Simulation summary

AlGaN2 (P3m1), -3% biaxial strain in the (11-20) plane by GW (G0W0@PBE) => calculated electronic band gap 4.54 eV
GeSi2N4 (Imma), under uniaxial strain of +1.2% in the [100] direction by PBE0@PBE => calculated minimum direct energy gap 3.796 eV
barium indium niobate (Ba2InNbO6) (P4/mmm), -0.5% equibiaxial strain in (001) by DFT (PBE) => a 4.149 Å, unit cell dimension c 8.556 Å, theoretical density 6.521 g/cm^3, average nearest-neighbor distance 2.195 Å, distance from indium to the closest atom in its first coordination shell 2.074 Å, longest In bond length in the first coordination shell 2.334 Å
chromium niobium tungsten nitride (Cr3Nb2WN6) (Cmmm) by DFT (r2SCAN) => magnetic moment 0.58 μ_B/atom
Ru-Cu-Al compound RuCuAl12 (Amm2) by DFT-LDA => near-Fermi-level density of states (DOS, window half-width ≈ 0.4 eV) 0.412 states/eV per atom
GaInAsSb (Pmm2), -0.75% equibiaxial strain in (010) by DFT (PBEsol) => energy difference ΔE with respect to the unstrained lattice 1.116 meV/atom, average of the two in-plane principal stresses (tension taken as positive) -0.798 GPa
Ru-Co-Sn-Al compound RuCoSnAl (P4mm), with the lattice vectors of RuCoGaAl by TPSS => calculated electronic band gap 0.00 eV
niobium zirconium oxide (NbZrO4) (P-4m2), -0.5% equibiaxial strain in (110) by MACE-MPA-0 (machine-learned potential) => atomic volume 11.2 A^3/atom
NbTaSi2C4 (P3m1), P3m1 configuration, 20% heteroatomic pairs by DFT (PBEsol) => theoretical density 6.468 g/cm^3, average nearest-neighbor distance 1.963 Å, a 3.204 Å, unit cell dimension c 21.84 Å
GeSi4C5 (I-4m2) by PBE+D3(BJ) => calculated minimum direct energy gap 1.657 eV
L12 ZrAl3 (Pm-3m) by vdW-DF-cx (remark: doubtful) => mean carrier speed at the Fermi energy 7.127 10⁵ m/s
Ti-Ga compound Ti2Ga (P63/mmc) by DFT-LDA => lowest q = 0 optical phonon frequency ν_opt (minus sign if imaginary) 108.9 cm^-1
chromium molybdenum nitride (CrMoN2) (P-3m1), P-3m1 configuration, 12% heteroatomic pairs by DFT (PBE) (remark: doubtful) => total energy minus that of the P3m1 configuration in which 12% of pairs are unlike 1.020 meV/atom
MgCdTe2 (P3m1) by GLLB-SC => hole effective mass mh* harmonically averaged over directions 0.380 mₑ
titanium vanadium oxide (TiV3O8) (Immm) by SevenNet-0 (machine-learned potential) => atomic volume 10.5 A^3/atom
CdSiN2 (P3m1) by HSEsol => calculated minimum direct energy gap 0.416 eV
manganese bismuth sulfide (MnBi2S4), 2D form, biaxially strained in plane by +0.5% by DFT (PBEsol) => largest local spin magnetic moment μ_spin 4.262 μB, energy difference ΔE with respect to the unstrained lattice 0.280 meV/atom, mean normal membrane stress (tension positive) 0.655 N/m
titanium vanadium platinum boride (Ti2V2Pt4B7) (I4/mmm) by DFT (PBE) => heat of formation -0.24 eV per atom
rubidium potassium mercury oxide (RbKHgO2) (I4mm), under uniaxial strain of +2.4% in the [001] direction by MS2 => calculated minimum direct energy gap 2.356 eV
LaCuOS (P4/nmm), +3% uniaxial strain along [110], other dimensions held by DFT (PBEsol) => energy difference ΔE with respect to the unstrained lattice 6.876 meV/atom, longitudinal stress in uniaxial tension (+) or compression (−) 4.556 GPa
Ag-Cu-Ni-Al compound Ag3Cu2NiAl2 (Amm2) by DFT (PBE) => atomic volume 14.8 A^3/atom
zirconium titanium sulfide (Zr3TiS8) (Amm2) by DFT (PBEsol) => atomic volume 19.4 A^3/atom
Ru-Rh-Ni compound RuRhNi (P3m1) by DFT (PBE) => theoretical density 11.12 g/cm^3, average nearest-neighbor distance 2.594 Å, a 2.664 Å, unit cell dimension c 6.383 Å, average of the 12 shortest interatomic distances from the Rh site 2.658 Å
NaCd2 (Fd-3m) by DFT (PBE) => atomic volume 25.5 A^3/atom
zirconium titanium platinum silicide (ZrTi2PtSi4) (Pm) by revPBE => calculated electronic band gap 0.00 eV
SC16 GaAs (Pa-3) by GFN1-xTB (tight binding) => atomic volume 22.1 A^3/atom; vs experiment: GaAs (F-43m): volume 22.59 Å³/atom (diffraction)
vanadium dioxide(B), -1% equibiaxial strain in (100) by hybrid DFT (HSE06) => largest local spin magnetic moment μ_spin 0.813 μB
ZrWN2 (P4/mmm) by DFT (PBE) => atomic volume 11.1 A^3/atom
cubic BaTiO3 (Pm-3m) by DFT (PBE) => theoretical density 5.929 g/cm^3, average nearest-neighbor distance 2.180 Å, a 4.027 Å, average of the 12 shortest interatomic distances from the Ba site 2.848 Å; vs experiment: density 6 g/cm³ (cubic perovskite), a = 4.035 Å (298 K, diffraction)
RbSbO2 (C2/c), with the lattice vectors of CsSbO2 by DFT (PBEsol) (remark: doubtful) => hole effective mass mh* harmonically averaged over directions 2.758 mₑ
Hf2Ba2N3H3 (P-4m2) by PET-MAD-S 1.6 (machine-learned potential) => modulus of rigidity (Hill average) 66.70 GPa, VRH-averaged elastic modulus E 165.2 GPa, elastic stiffness constant C11 193.7 GPa, elastic stiffness constant C12 72.46 GPa, elastic stiffness constant C13 58.22 GPa, elastic stiffness constant C33 182.3 GPa
Sn4C3Ge (P3m1), +1.5% biaxial strain in the (11-20) plane by PET-MAD-S 1.6 (machine-learned potential) => energy difference ΔE with respect to the unstrained lattice 5.007 meV/atom, average of the two in-plane principal stresses (tension taken as positive) 2.830 GPa